Formula & Symmetry & System & Functional & Remark & Result & lab value \\
\hline
AlBMn & P2/m & - & HSE06 & - & density of states N(E) averaged over approximately E$_F$ ± 0.4 eV 0.128 states/eV per atom & - \\
monoclinic Cu$_2$S$_3$Si & - & - & HSE06 & - & theoretical largest energy gap near the Fermi level 2.533 eV; theoretical energy separation between the highest filled and lowest empty states 2.533 eV & band gap 2.56 eV (powder) \\
Cl$_8$Hf$_3$Zr & Cm & - & rVV10 & - & calculated density 5.825 g cm⁻³; average nearest-neighbor distance 2.614 Å; cell parameter a 11.67 Å; b lattice parameter 6.762 Å; cell parameter along the c axis 7.180 Å; conventional-cell β 113.7 degrees & - \\
AlNSc$_2$ & P6$_3$/mmc & - & HSEsol & - & density of states N(E) averaged over approximately E$_F$ ± 0.4 eV 0.404 states/eV per atom; G$_{Hill}$ 89.52 GPa; Hill Young's modulus E$_H$ 215.3 GPa; single-crystal elastic constant C11 240.8 GPa; single-crystal elastic constant C12 63.34 GPa; single-crystal elastic constant C13 56.33 GPa & - \\
β-NaFeO2-type MgN$_2$Si & - & Cl at the N position (site 2 of 2), 1/16 substitution & optB88-vdW & doubtful: it includes the strain energy of another functional's geometry & substitution energy E$_{sub}$ 5.3 eV & - \\
AlCu$_4$Ni$_2$ (11$\bar{2}$0) surface & R3m & 6.4 Å thick & r2SCAN & - & E$_{surf}$ 1.8 J m⁻² & - \\
AuCuPtTi (1 0 0) surface & I$\bar{4}$m2 & 7.8 Å thick & r2SCAN+SOC & - & E$_{vac}$ − E$_F$ 5.0 eV & - \\
BaHfAu2Ga2 & P-6m2 & (11-20) surface, 4.4 Å film & HISS+SOC & doubtful: it includes the strain energy of another functional's geometry & E$_{surf}$ 1.2 J m⁻² & - \\
CdN$_2$Si (0 1 0) surface & Pna2$_1$ & 10.0 Å thick & PBEsol & - & ionization potential (IP) 5.7 eV & - \\
Cu$_2$S$_3$SeSiZn & Cm & - & PET-MAD-S 1.6 (machine-learned potential) & - & bulk modulus B$_0$ 77 GPa & - \\
Mo$_6$V (10$\bar{1}$1) surface & R$\bar{3}$m & 11.2 Å thick & MS-PBEl & - & E$_{vac}$ − E$_F$ 3.8 eV & - \\
tetragonal O$_4$TiZn$_2$ & - & Sn at the Zn position (6-fold site), 1/8 substitution & PBEsol & doubtful & substitution energy E$_{sub}$ 1.9 eV & - \\
Cs$_2$PbSn$_2$Te$_4$ & C2/m & - & r2SCAN+rVV10 & - & electron effective mass m* 0.29 m₀ & - \\
Ba$_2$BiI (11$\bar{2}$0) surface & R$\bar{3}$m & 12.6 Å thick & HISS & - & EA 2.3 eV & - \\
RuZn$_3$ & - & (100) slab, t ≈ 7 Å, outermost Zn atoms replaced with Cd & r2SCAN & - & magnetic moment per atom 0.2 μB/atom & - \\
Ru2Cl5I & Amm2 & neutral Xe interstitial, 32-atom cell, from the pure elements & PET-MAD-S 1.6 (machine-learned potential) & doubtful: it includes the strain energy of another functional's geometry & E$_f$ 3.0 eV & - \\
Pt$_6$VZr & P4/mmm & neutral Pt on the Zr site, calculated in a cell of 32 atoms & PBEsol & - & density of states N(E) averaged over approximately E$_F$ ± 0.4 eV 0.835 states/eV per atom; spin polarization P close to the Fermi level 35.68 %; total magnetic moment per cell 3.001 μB; largest local magnetic moment (spin contribution) 1.141 μB & - \\
AlCo$_4$GaZr$_4$ & C2/m & - & PET-OMat-S (machine-learned potential) & - & G$_{Hill}$ 42.01 GPa; Hill Young's modulus E$_H$ 114.7 GPa; highest Γ-point phonon frequency of the simulation cell 360.8 cm⁻¹; excess enthalpy over a mechanical mixture of Immm Zr$_2$Co$_2$Al and Immm Zr$_2$Co$_2$Ga -0.304 meV/atom; Poisson's ratio ν$_H$ in the Hill approximation 0.365; longitudinal acoustic velocity (polycrystalline average) 5.225 km/s & - \\
Fe$_2$Pb$_3$Rh$_8$SnZn$_2$ & I4/mmm & - & HSE06 & - & magnetic moment per atom 0.5 μB/atom & - \\
Fe$_2$NbP$_2$Zr & Pmn2$_1$ & - & r2SCAN & - & volume per atom 13 Å³/atom & - \\
Ti3RuCu2 & P4/mmm & - & HSE06 & - & density of states N(E) averaged over approximately E$_F$ ± 0.4 eV 0.504 states/eV per atom; spin polarization P close to the Fermi level -15.39 %; largest local magnetic moment (spin contribution) 1.017 μB & - \\
Al$_6$Cu$_2$NiPt & P3m1 & In at the Al position (site 6 of 6), 1/24 substitution & r2SCAN & - & cell parameter a 4.155 Å; cell parameter along the c axis 9.962 Å; ⟨d$_{NN}$⟩ (dopant site, 11-fold coordination) 2.819 Å; relative change in volume per atom 1.208 % & - \\
Pt$_3$Si$_3$Ti$_2$Zr & P3m1 & As at the Si position (site 1 of 3), 1/12 substitution & PET-OMat-S (machine-learned potential) & - & substitution energy E$_{sub}$ 0.5 eV & - \\
Cu$_6$O$_8$Zn & I4/mmm & P at the O position, 1/16 substitution & r2SCAN & - & substitution energy E$_{sub}$ 2.7 eV & - \\